[SevenNet-l3i5 (machine-learned potential)] Si2GeSn (P3m1), +1.6% biaxial strain in the (11-20) plane: volume per atom = 25 Å³ per atom
[r2SCAN] HfTaB2 (P4/mmm, tetragonal) (remark: without LO-TO splitting): highest phonon wavenumber at q = 0 (without LO–TO splitting) = 643 cm-1
[PET-OMat-S (machine-learned potential)] beta-NiZn (Pm-3m, cubic): volume per atom = 12 Å³ per atom [experiment: volume = 12.30 Å³/atom (diffraction)]
[PBEsol] NiCoPt2 (Cmmm, orthorhombic), +2% biaxial (010) strain at constant perpendicular cell length: near-Fermi-level density of states (DOS, window half-width ≈ 0.2 eV) = 1.307 states/eV per atom, average electron speed at the Fermi level = 2.880 10⁵ m/s, spin polarization around the Fermi energy = -62.59 %, maximum spin magnetic moment on a single atom = 1.934 μB, elastic strain energy = 17.19 meV per atom, avg. in-plane stress (+ = tension) = 10.22 GPa
[PBE] bcc chromium metal: K_0 = 264 GPa [experiment: bulk modulus = 161.87 GPa (cubic, 298 K)]
[PBE] TiSiC2 (R3m, rhombohedral), [11-20] axis strained uniaxially by +1.6%: computed minimum direct energy gap = 1.410 eV
[LDA] HZO (Pmmn, orthorhombic), [100] axis strained uniaxially by -0.5%: volume per atom = 11 Å³ per atom
[PBEsol] InAlSb2 (R3m, rhombohedral), under 8 GPa pressure: volume per atom = 28 Å³ per atom